DFT results

| Compound | Symmetry | System | experiment | Method | Remark | Result |
|---|---|---|---|---|---|---|
| Co2Ti3Si3 | Cmcm | +2.4% strain along [010], no Poisson relaxation | - | DFT (PBEsol) | - | density of electronic states g(E) within roughly 0.4 eV on either side of the Fermi level 0.802 states/eV per atom; strain energy 6.110 meV per atom; uniaxial tensile stress (negative in compression) 6.378 GPa |
| KLiSn4Cl10 | I422 | at 1.5 GPa | - | DFT (PBEsol) | - | calculated VBM–CBM gap 2.67 eV |
| PbCaSeS | P4mm | - | - | DFT-LDA | doubtful: it includes the strain energy of another functional's geometry | heat of formation -1.37 eV per atom |
| In4Au5AgSb4 | P-1 | P = 1.5 GPa | - | PET-MAD-S 1.6 (machine-learned potential) | - | volume per atom 23.7 A^3/atom |
| Mg2SnS3 | P3m1 | - | - | DFT-LDA | - | heat of formation -1.04 eV per atom |
| BiCu2AgSe4 | I-42m | - | - | SevenNet-l3i5 (machine-learned potential) | - | single-crystal elastic constant C44 10.19 GPa; VRH Poisson's ratio 0.417; longitudinal acoustic velocity (polycrystalline average) 3.263 km s⁻¹; aggregate shear-wave velocity VS 1.228 km s⁻¹; ΘD (elastic) 140.7 K |
| ilmenite-type zinc metastannate | R-3 | shear strain of +2.25% between the [11-20] and [0001] directions | unstrained ZnSnO3 (R-3): band gap 3.7 eV (powder, optical absorption) | HSE06 hybrid DFT | - | calculated VBM–CBM gap 3.29 eV |
| BiZnK | P4/nmm | - | - | r2SCAN meta-GGA | - | volume per atom 30.7 A^3/atom |